EuGd2BeO5 (P21/c): calculated and measured properties

Volume. Measurements give 12.01 Å³/atom (diffraction). Calculations give 12.04 Å³/atom with DFT-r2SCAN.